DFT results

Crystal  Symmetry  Case  Functional  Theoretical band gap [eV]  experimental value
lead dibromide (PbBr2)  No. 136  -  HSE06@PBE  3.17  PbBr2 (Pnma): optical gap = 3.97 eV (8 K, polarized reflectance)
LaPb2TaO6  R-3  +3.6% shear strain between [11-20] and [0001]  r²SCAN  3.10  -
Na4Br3Cl  No. 221  in the Ag4Br3Cl lattice  HSE  5.79  -
4H-Ag  P63/mmc  started as P63/mmc  GGA-PBE  0.00  Ag (phase not stated): band gap = 0 eV (a metal, no gap)
ZnBi  No. 61  under biaxial strain of -0.8% in the (001) plane  DFT-LDA  0.00  -
fluorite-type silicon(IV) oxide  -  -  HSE06@PBE  3.63  SiO2 (amorphous): band gap = 8.9 eV (approximate)
rock salt caesium hydride  No. 225  -  GW (G₀W₀@PBE)  4.17  band gap = 4.4 eV (at zero pressure)
wurtzite zinc(II) sulfide  No. 186  under biaxial strain of +1.5% in the (10-10) plane  GGA-PBEsol  1.97  unstrained ZnS (2H, P63mc): band gap = 3.91 eV (2 K, gap at Gamma)
SnWS2Se2  No. 156  in the SnGeS2Se2 lattice  HSE03  0.00  -
magnesium tin nitride (MgSnN2)  No. 156  pressurized to 12 GPa  HSE  1.11  MgSnN2 (alloy, Fm-3m) at ambient pressure: band gap = 2.3 eV
trimagnesium diarsenide (Mg3As2)  No. 224  in the Mg3P2 lattice  HSE  1.50  unstrained Mg3As2 (cubic, Ia-3): band gap = 2.6 eV
GeSi2O6  No. 21  uniaxial [001] strain of +3%  vdW-DF-cx  4.60  -
CdHgS2  R3m  +2.4% biaxial strain in the (0001) plane  HSE06@PBE  0.75  -
NiCoAl2  No. 123  in the RuCoAl2 lattice  r²SCAN  0.00  -
Ta3VO10  No. 99  in the Ta3NbO10 lattice  PBE+U  0.23  -
zirconium(III) nitride (ZrN)  No. 216  -  r2SCAN+rVV10  0.00  ZrN (Fm-3m): band gap = 0 eV (a metal, no gap)